Simulation summary

rutile IrO2, 3 GPa by LDA => V/N 10 Å³ per atom [experimental value: IrO2 (P42/mnm) at ambient pressure: volume 10.68 Å³/atom (diffraction)]
LaSF in P4/nmm by HSE06@PBE => computed minimum vertical band gap 2.490 eV [experimental value: band gap 2.8 eV (optical absorption edge)]
SnNi2Ag in #225 by r²SCAN => electronic density of states near the Fermi level (within about 0.2 eV) 0.531 states/eV per atom, mean Fermi speed 6.583 10⁵ m/s
half-Heusler PtYSb, 2 GPa by PET-OMAD-S (machine-learned potential) => V/N 23 Å³ per atom [experimental value: PtYSb (F-43m) at ambient pressure: volume 23.05 Å³/atom (diffraction)]
Ta2Co in I4/mcm by GGA-PBEsol (remark: without LO-TO splitting) => maximum zone-center phonon frequency (no LO-TO splitting) 332 cm^-1
zinc-blende InP in F-43m, +2.4% uniaxial strain along [111], other dimensions held by GFN1-xTB (tight binding) => strain energy 5.221 meV per atom, uniaxial stress (tension positive) 2.611 GPa
AlB2-type NbB2 in #191, 4 GPa by GGA-PBEsol => volume change -1.286 %
CrB-type NbB, +0.5% axial strain in the [010] direction by GGA-PBEsol (remark: without LO-TO splitting) => maximum zone-center phonon frequency (no LO-TO splitting) 625 cm^-1
Ru4Ti3Sc in #229 by GGA-PBEsol => bulk modulus K 215 GPa
AlB2-type ZrB2 by SCAN (remark: doubtful: it includes the strain energy of another functional's geometry) => enthalpy of formation -1.1 eV/atom [experimental value: formation enthalpy -78 kcal/mol (C32, 298 K)]
GaAlP2 in P3m1, -1% biaxial strain in the (0001) plane by GFN1-xTB (tight binding) => V/N 22 Å³ per atom
cuprite Cu2O, +1.5% equibiaxial strain in (001) by LDA => V/N 12 Å³ per atom [experimental value: unstrained Cu2O (Pn-3m): volume 12.96 Å³/atom (diffraction)]